{"compound": "Tl2CdGeTe4", "space_group": "I-42m", "system": "(100) surface plane, slab thickness = 12.5 Å", "method": "DFT (PBEsol)", "electron affinity [eV]": 4.61}
{"compound": "Sc2O3", "space_group": "R-3c", "system": "(0001) surface plane, slab thickness = 7.2 Å", "method": "DFT (PBE)", "electron affinity [eV]": 3.47}
{"compound": "WS2", "space_group": "P63/mmc", "system": "sheet, 5-layer-thick film", "observed": "WS2 (R3m): electron affinity 3.62 eV (film, 1 layer, inverse photoemission with UPS)", "method": "HSE06@PBE", "electron affinity [eV]": 3.78}
{"compound": "beta-Si3N4", "system": "(0001) surface plane, slab thickness = 7.3 Å", "observed": "Si3N4 (amorphous): electron affinity 2.1 eV", "method": "PBE+D3(BJ)", "electron affinity [eV]": 4.07}
{"compound": "Ga3As2Bi", "space_group": "I-4m2", "system": "(100) surface, 4.2 Å film", "method": "DFT (PBE)", "electron affinity [eV]": 3.82}
{"compound": "BeGeAs2", "space_group": "R3m", "system": "(11-20) surface plane, slab thickness = 3.8 Å", "method": "r2SCAN meta-GGA", "electron affinity [eV]": 4.44}
{"compound": "InGaZnO4", "space_group": "R3m", "system": "(11-20) surface plane, slab thickness = 5.0 Å", "method": "TPSS", "remark": "doubtful: the cells may differ in a second way, such as a distortion that only some of them made, so their differences needn't come from the stated change", "electron affinity [eV]": 4.45}
{"compound": "LuAgSe2", "space_group": "P212121", "system": "(001) surface plane, slab thickness = 13.4 Å", "method": "DFT (PBEsol)", "electron affinity [eV]": 4.78}
{"compound": "ordered Hf0.5Zr0.5O2", "space_group": "P21/m", "system": "(010) surface plane, slab thickness = 7.2 Å", "method": "LAK", "electron affinity [eV]": 2.18}
{"compound": "ordered SnS0.5Se1.5", "space_group": "P21/m", "system": "sheet, 2-layer-thick film", "method": "r2SCAN+D3(BJ)", "electron affinity [eV]": 5.21}
{"compound": "NaCuSe", "space_group": "P4/nmm", "system": "(100) surface plane, slab thickness = 4.0 Å", "method": "DFT (PBEsol)", "electron affinity [eV]": 2.71}
{"compound": "ZnSe", "system": "(110) film, thickness: approx. 10 Å", "method": "PBE+D3", "electron affinity [eV]": 3.77}
{"compound": "bronze-phase TiO2", "system": "(001) surface plane, slab thickness = 12.5 Å", "observed": "TiO2 (phase not stated): electron affinity 4.1 eV", "method": "r2SCAN meta-GGA", "electron affinity [eV]": 4.26}
{"compound": "thortveitite-type In2Ge2O7", "space_group": "C2/m", "system": "(110) surface plane, slab thickness = 15.7 Å", "method": "DFT-LDA", "electron affinity [eV]": 6.19}
{"compound": "Zn2SO", "space_group": "Cm", "system": "(010) surface plane, slab thickness = 10.4 Å", "method": "DFT (PBEsol)", "electron affinity [eV]": 4.22}
{"compound": "ZrSnS4", "space_group": "Imma", "system": "(110) surface plane, slab thickness = 7.6 Å", "method": "DFT (PBE)", "electron affinity [eV]": 5.14}
{"compound": "chalcopyrite AgGaS2", "system": "(110) surface plane, slab thickness = 10.0 Å", "method": "r2SCAN meta-GGA", "electron affinity [eV]": 4.08}
{"compound": "InGaAlAs3", "space_group": "P3m1", "system": "(11-20) surface plane, slab thickness = 6.2 Å", "method": "DFT (PBE)", "electron affinity [eV]": 4.67}
{"compound": "diamond cubic Si", "space_group": "Fd-3m", "system": "(001) surface plane, 8.2-Å-thick slab passivated with hydrogen", "method": "HSE06@PBE", "electron affinity [eV]": 3.37}
{"compound": "ordered GaTe0.5Se0.5", "system": "sheet", "method": "r2SCAN meta-GGA", "remark": "doubtful", "electron affinity [eV]": 3.93}
{"compound": "HfO2", "space_group": "P42/nmc", "system": "(100) surface plane, slab thickness = 8.9 Å", "observed": "HfO2 (phase not stated): electron affinity 2.5 eV", "method": "revPBE", "electron affinity [eV]": 1.35}
{"compound": "rock-salt ScN", "system": "(001) surface plane, slab thickness = 4.5 Å", "method": "PW91", "electron affinity [eV]": 2.64}
{"compound": "SnO2", "space_group": "I-42d", "system": "(110) surface plane, slab thickness = 10.3 Å", "observed": "SnO2 (P42/mnm): electron affinity 4.8 eV", "method": "r2SCAN meta-GGA", "electron affinity [eV]": 6.05}
{"compound": "ordered Hf0.5Zr0.5S2", "space_group": "C2/m", "system": "sheet, 3-layer-thick film", "method": "HSE06 hybrid DFT", "electron affinity [eV]": 5.02}
{"compound": "yellow-phase CsPbI3", "system": "(010) surface plane, slab thickness = 9.5 Å", "method": "DFT (PBEsol)", "electron affinity [eV]": 2.98}
{"compound": "orthorhombic CaCl2", "space_group": "Pnnm", "system": "(010) surface plane, slab thickness = 13.0 Å", "method": "r2SCAN meta-GGA", "electron affinity [eV]": 2.22}
{"compound": "Bi2Sb2Se3Te3", "system": "neutral Te vacancy (next to 3 Bi) in a sheet, 20-atom cell", "method": "DFT (PBE)", "remark": "doubtful", "electron affinity [eV]": 4.64}
{"compound": "ZnO", "space_group": "P42/mnm", "system": "(100) surface, 8.3 Å film", "observed": "ZnO (P63mc): electron affinity 4.3 eV (n-type)", "method": "HSE06@PBE", "electron affinity [eV]": 4.27}
{"compound": "Si3H", "system": "sheet", "method": "r2SCAN meta-GGA", "electron affinity [eV]": 3.62}
{"compound": "Sb2Te3", "space_group": "R-3m", "system": "sheet, 1 layer", "method": "PBE+D3", "electron affinity [eV]": 3.31}
{"compound": "Al3P2As", "system": "(100) film, thickness ≈ 8 Å, indexed as {110} in the underlying cubic cell, Sb substituted for the outermost As", "method": "optB86b-vdW", "electron affinity [eV]": 4.43}
{"compound": "MgZn2O3", "space_group": "Imm2", "system": "(010) surface plane, slab thickness = 9.8 Å", "method": "DFT (PBE)", "electron affinity [eV]": 4.38}